First-principles data

Calculations on La2CrMoO8 [C2] (+3% uniaxial strain along [001]) with HSE06 yield a largest on-site spin moment of 1.663 Bohr magnetons. With BEEF-vdW, we obtain for LaZnN [P4₂/mmc, No. 131] a volume per atom of 18.8 Å^3/atom. With LDA, we obtain for Ni2SnSb [R-3m] a volume per atom of 16.9 Å^3/atom. With GGA-PBEsol, we obtain for K₃Cu₃As₂ [R3̄m, No. 166] an incompressibility of 28 GPa. With HSE06, we obtain for CuAuSn [I4/mmm] (+1% biaxial strain in the (001) plane) (remark: without LO-TO splitting) a highest phonon wavenumber at q = 0 (without LO–TO splitting) of 171 cm^-1. With r²SCAN, we obtain for WPt₂ [Immm, No. 71] (at 8 GPa) a near-Fermi-level density of states (DOS, window half-width ≈ 0.2 eV) of 0.520 states/eV per atom and a mean carrier speed at the Fermi energy of 6.003 10⁵ m/s. Calculations on ordered Mg₀.₅Zn₀.₅O [R3m, No. 160] (at 10 GPa) with GGA-PBEsol yield a lowest optical phonon frequency at Γ (imaginary shown as negative) of 103.0 cm^-1, an average κL at room temperature of 41.78 W/mK, a κL (⊥ c, 300 K) of 47.20 W/mK and a c-axis lattice thermal conductivity at room temperature of 30.93 W/mK. With CHGNet 0.3.0 (machine-learned potential), we obtain for Nd₂Ru₂GeSi [P4mm, No. 99] (at 4 GPa) a lowest optical phonon frequency at Γ (imaginary shown as negative) of 48.88 cm^-1. With r²SCAN, we obtain for AgPt [P4/nmm, No. 129] a ρ0λ within the basal plane of 7.318 10⁻¹⁶ Ω m² and a product of resistivity and electron mean free path along the c direction of 16.41 10⁻¹⁶ Ω m². Calculations on Pd₄Si [Cmmm, No. 65] with vdW-DF yield a near-Fermi-level density of states (DOS, window half-width ≈ 0.2 eV) of 0.407 states/eV per atom. Calculations on HfRuRhGa [F-43m] (+1.5% biaxial strain in the (001) plane) with r²SCAN yield a ρ_calc of 12.18 g/cm³, an average nearest-neighbor distance ⟨dNN⟩ of 2.716 Å, a minimum first-shell coordination distance d_min of Rh of 2.716 Å, a longest Rh bond length in the first coordination shell of 2.716 Å and a perpendicular strain ε⊥ along the (001) normal of -1.136 %. With GGA-PBEsol, we obtain for Be₂CdSe₃ [Cc, No. 9] a static relative permittivity of 9.4. Calculations on Au₂Cu₃In [P6̄m2, No. 187] with GGA-PBEsol yield an incompressibility of 126 GPa. In experiments on unstrained SiC (3-layer polytype, F-43m), the highest zone-centre phonon is 795 cm⁻¹ (Raman). With GGA-PBEsol, we obtain for 27R-carborundum (ε_biax = -0.8% in the (0001) plane) (remark: without LO-TO splitting) a highest phonon wavenumber at q = 0 (without LO–TO splitting) of 949 cm^-1. Calculations on Au₂CrO₂ [P3̄m1, No. 164] (ε_biax = +0.5% in the (0001) plane) with HISS yield a volume per atom of 13.1 Å^3/atom. In the lab, HfO2 (monoclinic, P21/c) shows a refractive index of 2.01 (film, at 550 nm, spectroscopic ellipsometry). Calculations on monoclinic hafnium(IV) oxide with HSE06+BSE yield a RI at 589 nm (incl. excitons) of 2.224. With LDA, we obtain for NbAu₂ [I4/mmm, No. 139] a near-Fermi-level density of states (DOS, window half-width ≈ 0.2 eV) of 0.714 states/eV per atom and a mean carrier speed at the Fermi energy of 3.488 10⁵ m/s. Calculations on Lu₂In₃Ga₃N₈ [P3m1, No. 156] with GGA-PBEsol yield a lowest optical phonon frequency at Γ (imaginary shown as negative) of 32.05 cm^-1. Calculations on TaTiC₂ [Pmmn, No. 59] with PET-OMAD-S (machine-learned potential) yield a volume per atom of 10.4 Å^3/atom. Calculations on CsTlLi₂Sn₂S₄ [Cm, No. 8] with HSE06 (remark: doubtful: it relaxed to a cell whose proportions differ from the given one's by over 8%) yield an electron effective mass of 0.42 mₑ. With GGA-PBEsol, we obtain for SrCaMg₄Al₂Sn₂ [Amm2, No. 38] an incompressibility of 44 GPa. Measurements on unstrained Ta2O5 (Amm2) find a band gap of 4.0 eV (powder, diffuse reflectance). With r²SCAN, we obtain for B-ditantalum pentoxide (biaxially strained by -1.5% in the (001) plane, cell otherwise fixed) a calculated minimum direct band gap of 4.016 eV. With r²SCAN, we obtain for Ta₂Si₃C₄Ge [I4̄m2, No. 119] a volume per atom of 13.6 Å^3/atom. Calculations on Fr₂Li₃IBr₄ [Cm, No. 8] with GGA-PBEsol (remark: doubtful) yield a reciprocal of the direction-averaged inverse hole effective mass of 1.303 mₑ. With HSE06, we obtain for SnGe2C [R3m] (-1% biaxial strain in the (0001) plane) a near-Fermi-level density of states (DOS, window half-width ≈ 0.2 eV) of 0.020 states/eV per atom. Calculations on alpha-V2O5 [Pmmn] (+1.5% biaxial strain in the (100) plane) with r²SCAN+D3(BJ) yield a strain-induced change in total energy of 2.149 meV atom⁻¹ and an avg. in-plane stress (+ = tension) of 1.749 GPa. With HSE03, we obtain for MgHfAg₄ [Cmmm, No. 65] (at 3 GPa) a calculated E_gap of 0.00 eV. With HSE06, we obtain for HfZr₂C₃ [P3m1, No. 156] (ε_biax = -0.8% in the (0001) plane) a calculated minimum direct band gap of 0.876 eV, a strain-induced change in total energy of 1.673 meV atom⁻¹ and an avg. in-plane stress (+ = tension) of -2.088 GPa. Calculations on Na₂CdGeTe₂Se₂ [C2, No. 5] (constrained to the Ag₂CdGeTe₂Se₂ lattice) with PBE0 yield a calculated minimum direct band gap of 2.403 eV. With PBEsol+SOC, we obtain for L21 TaCo₂Ga (ε_biax = -1.2% in the (001) plane) a net magnetic moment μ of 0.47 μB/atom. With GGA-PBEsol, we obtain for Cu2TlBSe4 [I-4] a ρ_calc of 6.615 g/cm³, an average nearest-neighbor distance ⟨dNN⟩ of 2.240 Å, an a of 5.482 Å, a c lattice constant of 11.00 Å, an average bond length from B to its 4 closest atoms of 2.086 Å and an average bond length from Tl to its 4 closest atoms of 2.669 Å. With optB88-vdW, we obtain for IrRh [R-3m] a near-Fermi-level density of states (DOS, window half-width ≈ 0.4 eV) of 1.252 states/eV per atom.